First-principles data

Crystal	Space group	System	Theory	Remark	Result	experiment
ordered PbS<sub>0.5</sub>Se<sub>0.5</sub>	-	ultrathin sheet	HSE06 hybrid DFT	doubtful	ionization potential 4.7 eV	-
Na<sub>2</sub>Sr<sub>2</sub>CS	P-6	neutral Sr-site vacancy (VSr), 36-atom cell	GGA-PBEsol	-	net spin moment of the cell 1.999 μB; largest spin moment on one atom 0.239 μB	-
lanthanum indium carbide La<sub>3</sub>InC	Pm-3m	-	DFT-LDA	-	density of states within about 0.4 eV of the Fermi level 0.763 states/eV per atom	-
ordered Ge<sub>0.4</sub>Si<sub>0.6</sub>	C2/m	In-for-Ge substitution (InGe) (next to 1 Ge and 3 Si), 1 in 12	r2SCAN meta-GGA	-	lattice constant a 13.06 Å; lattice constant b 3.921 Å; lattice constant c 9.599 Å; mean distance from the doped site to its 4 nearest neighbours 2.549 Å; change in volume per atom 1.530 %	-
vanadium niobium sulfide VNbS<sub>4</sub>	P-6m2	-	PBE+D3(BJ)	-	density of states within about 0.4 eV of the Fermi level 0.606 states/eV per atom; spin polarisation near the Fermi level -13.64 %; largest spin moment on one atom 0.713 μB	-
hafnium tin sulfide HfSn<sub>2</sub>S<sub>6</sub>	R-3	ultrathin sheet, 1 layer	PBE+D3(BJ)	-	electron affinity 5.8 eV	-
3R-tungsten disulfide	R3m	ultrathin sheet, 1 layer	r2SCAN+rVV10	-	ionization potential 5.9 eV	WS2 (R3m): ionisation energy 5.74 eV (film, 1 layer)
calcium lead fluoride Ca<sub>2</sub>PbF<sub>6</sub>	P-3m1	(10-10) face, 3.5 Å film	PBE0@PBE	-	ionization potential 9.1 eV	-
W<sub>3</sub>Ge<sub>2</sub>Si<sub>4</sub>	-	(100) thin film, about 12 Å thick ({112} on the underlying tetragonal axes), with Ta for the outermost Si	DFT-LDA	-	density of states within about 0.2 eV of the Fermi level 0.385 states/eV per atom	-
cubic perovskite SrNbO<sub>3</sub>	-	-	revPBE	-	density of states within about 0.4 eV of the Fermi level 0.250 states/eV per atom	-
ordered Zr<sub>0.5</sub>Ti<sub>0.5</sub>GeSi	F222	-	r2SCAN+rVV10	doubtful: it includes the strain energy of another functional's geometry	formation energy -0.5 eV per atom	-
ReCoP	Pnma	(010) surface, 7.6 Å film	MACE-MPA-0 (machine-learned potential)	-	surface energy 2.4 J/m²	-
silica (100) surface	Pna2<sub>1</sub>	10.2 Å film	HSE06 hybrid DFT	-	ionization potential 8.0 eV	SiO2 (amorphous): ionisation energy 9.4 eV
titanium niobium oxide TiNbO<sub>4</sub>	-	(100) thin film, about 13 Å thick ({110} on the underlying tetragonal axes), with Se for the outermost O	GGA-PBEsol	-	mean distance to the nearest neighbour 1.993 Å; height between the outermost atoms 14.49 Å; distance from a replaced site to the nearest atom of the rest of the film 2.488 Å	-
ordered Zr<sub>0.5</sub>Ti<sub>0.5</sub>PtSi<sub>2</sub>	Pm	neutral Zr-site vacancy (VZr), 32-atom cell	GGA-PBE	doubtful: the average over energy may be far from the value at the Fermi level itself, and can even change the other way	density of states within about 0.4 eV of the Fermi level 0.433 states/eV per atom	-
B1 indium nitride (001) surface	-	14.1 Å film	GGA-PBE	-	surface energy 0.7 J/m²	-
Hg2AlIn3Te8	C2	-	MACE-MPA-0+D3(BJ) (machine-learned potential)	-	shear modulus (Hill average) 14.05 GPa; Young's modulus (Hill average) 36.62 GPa; highest zone-centre vibration of the computed cell 298.4 cm⁻¹; energy of mixing from HgAl2Te4 and HgIn2Te4 in the I-4 structure 1.829 meV/atom	-
platinum silicide PtSi<sub>4</sub>	P4/nbm	(101) face, 5.4 Å film	GGA-PBE	-	mean distance to the nearest neighbour 2.413 Å; distance between the film's outermost nuclei 4.092 Å; shortest distance between two atoms 2.402 Å	-
ordered Sn<sub>0.5</sub>Ge<sub>0.25</sub>Si<sub>0.25</sub>O<sub>2</sub>	C2/m	-	GGA-PBE	-	formation energy -1.7 eV per atom	-
Si<sub>2</sub>GeO<sub>6</sub>	C2	-	GGA-PBEsol	-	volume 13 Å³ per atom	-
CsCl-type rubidium bromide	Pm-3m	-	GGA-PBEsol	-	computed smallest direct gap 4.149 eV	RbBr (Fm-3m): band gap 7.7 eV (single crystal)
cesium chloride	-	(110) thin film, about 14 Å thick, with I for the outermost Cl	PBE0+D3(BJ)-ATM	-	computed band gap 5.1 eV	-
hafnium tantalum selenide Hf<sub>2</sub>TaSe<sub>6</sub>	P-3m1	-	rev-vdW-DF2	-	density of states within about 0.4 eV of the Fermi level 0.285 states/eV per atom	-
ordered InTe<sub>0.25</sub>Se<sub>0.25</sub>S<sub>0.5</sub>	P3m1	Bi-for-Te substitution (BiTe), under -1.5% of biaxial strain in the (0001) plane (on the ordered crystal's own axes), 1 in 4	r2SCAN+D4	doubtful: the moment doesn't fit the electron count, so bands are partly filled on this k-mesh	net spin moment of the cell 0.556 μB; largest spin moment on one atom 0.142 μB	-